We ran r2SCAN on tolovkite (IrSbS) (remark: without LO-TO splitting) and found that its highest-frequency Γ mode without LO–TO splitting is 357 cm-1.
When lithium hexafluorogallate in No. 146 is calculated with PBEsol (remark: without LO-TO splitting), the highest-frequency Γ mode without LO–TO splitting is 521 cm-1.
When LiScTe$_{2}$ in No. 141 is calculated with r2SCAN (remark: without LO-TO splitting), the highest-frequency Γ mode without LO–TO splitting is 212 cm-1.
We ran PBEsol on K$_{2}$Pd$_{3}$O$_{4}$ in No. 166 (remark: without LO-TO splitting) and found that its highest-frequency Γ mode without LO–TO splitting is 569 cm-1.
We ran r2SCAN on MgZn(SeCN)$_{4}$ in No. 2 (remark: without LO-TO splitting) and found that its highest-frequency Γ mode without LO–TO splitting is 2168 cm-1.
We ran r2SCAN on Sr$_{4}$Re$_{7}$O$_{28}$Cl in No. 1 (remark: without LO-TO splitting) and found that its highest-frequency Γ mode without LO–TO splitting is 1032 cm-1.
We ran r2SCAN on anatase titanium dioxide (remark: without LO-TO splitting) and found that its highest-frequency Γ mode without LO–TO splitting is 631 cm-1. Measurements on it find a highest zone-centre phonon of 639 cm⁻¹ (anatase, powder, Raman).
When lead(II) arsenate in No. 166 is calculated with r²SCAN+rVV10 (remark: without LO-TO splitting), the highest-frequency Γ mode without LO–TO splitting is 842 cm-1.
We ran r2SCAN on BaBe$_{2}$(PO$_{4}$)$_{2}$ in No. 15 (remark: without LO-TO splitting) and found that its highest-frequency Γ mode without LO–TO splitting is 1196 cm-1.
We ran r²SCAN+rVV10 on lithium tetrachlorogallate in No. 82 (remark: without LO-TO splitting) and found that its highest-frequency Γ mode without LO–TO splitting is 369 cm-1.
We ran r²SCAN+rVV10 on ZrSeS$_{2}$ in No. 11 (remark: without LO-TO splitting) and found that its highest-frequency Γ mode without LO–TO splitting is 416 cm-1.